DFT results

Ir2Au3 (space group P2/m) by r2SCAN meta-GGA → formation energy from the elements 0.04 eV atom⁻¹
BaSc2O4 (space group C2/c) by r2SCAN meta-GGA → volume 14.0 Å^3/atom; vs measured: volume 14.01 Å³/atom (diffraction)
Nd3Co11B4 (space group P6/mmm) by r2SCAN meta-GGA → volume 12.2 Å^3/atom; vs measured: volume 12.37 Å³/atom (diffraction)
NbAs (space group Pnma) by r2SCAN meta-GGA → net spin moment 0.00 μB per atom
BaMn2As2 (space group I4/mmm) by r2SCAN meta-GGA → calculated E_gap 0.59 eV; vs measured: band gap 0.86 eV (single crystal, infrared transmission)
GeNbO (space group P-421m) by r2SCAN meta-GGA → calculated E_gap 0.00 eV
Y(OH)2Cl (space group P21/m) by r²SCAN+rVV10 → theoretical density 3.76 g/cc, formation energy with respect to competing phases -57 meV atom⁻¹, atomization energy per atom 5.03 eV atom⁻¹
MnHf2TaN5 (space group Cmcm) by r2SCAN meta-GGA → maximum local magnetic moment 3.39 Bohr magnetons, magnetization 0.00 T, magnitude of the spin polarization at the Fermi level 0.00 %, energy gain of the FM state over the most stable alternative spin configuration -5 meV per magnetic atom
ScGaO2 (space group P-3m1) by r2SCAN meta-GGA → theoretical density 4.06 g/cc, formation energy with respect to competing phases 300 meV atom⁻¹, atomization energy per atom 5.69 eV atom⁻¹, DOS at the Fermi level 0.08 per eV per atom
CaZn2O3 (space group R3m) by r2SCAN meta-GGA → theoretical density 4.76 g/cc, formation energy with respect to competing phases 89 meV atom⁻¹, atomization energy per atom 4.33 eV atom⁻¹
α-Zn2V2O7 by r2SCAN meta-GGA → shear modulus μ 32 GPa, Young's modulus E 81 GPa
K2Na3B3 (space group P6/mmm) by r2SCAN meta-GGA → net spin moment 0.00 μB per atom
Sr2ZnO2(SeO4) (space group P1) by r2SCAN meta-GGA → formation energy from the elements -1.97 eV atom⁻¹
FeRhGe (space group P-62m) by r2SCAN meta-GGA → incompressibility 176 GPa
ZnSnP2 (space group P-42c) by r2SCAN meta-GGA → shear modulus μ 44 GPa, Young's modulus E 110 GPa
Ca3SeF4 (space group R-3m) by the RPA on formation and cohesion (on r²SCAN's orbitals) → RPA formation energy -3.67 eV atom⁻¹, RPA cohesive energy 4.91 eV atom⁻¹
Sb2O3F4 (space group C2/c) by r2SCAN meta-GGA → incompressibility 36 GPa
Ac2O2Se (space group P63/mmc) by r²SCAN+rVV10 → theoretical density 8.18 g/cc, formation energy with respect to competing phases 25 meV atom⁻¹, atomization energy per atom 6.60 eV atom⁻¹
MgTiCl4 (space group P2/c) by r²SCAN+rVV10 → maximum local magnetic moment 1.48 Bohr magnetons, magnetization 0.00 T, energy gain of the FM state over the most stable alternative spin configuration -61.9 meV per magnetic atom
Ta4Fe4Ru4Al3Sn (space group P-43m) by r2SCAN meta-GGA → volume 14.1 Å^3/atom
CuTiO2 (space group P-1) by r²SCAN+U → volume 11.4 Å^3/atom
YThFe4B4 (space group P4/mmm) by r2SCAN meta-GGA → incompressibility 151 GPa
Bi2NiSiS6 (space group I4/mcm) by r²SCAN+rVV10 → formation energy from the elements -0.29 eV atom⁻¹
MgCdGe (space group F-43m) by r²SCAN+rVV10 → volume 21.7 Å^3/atom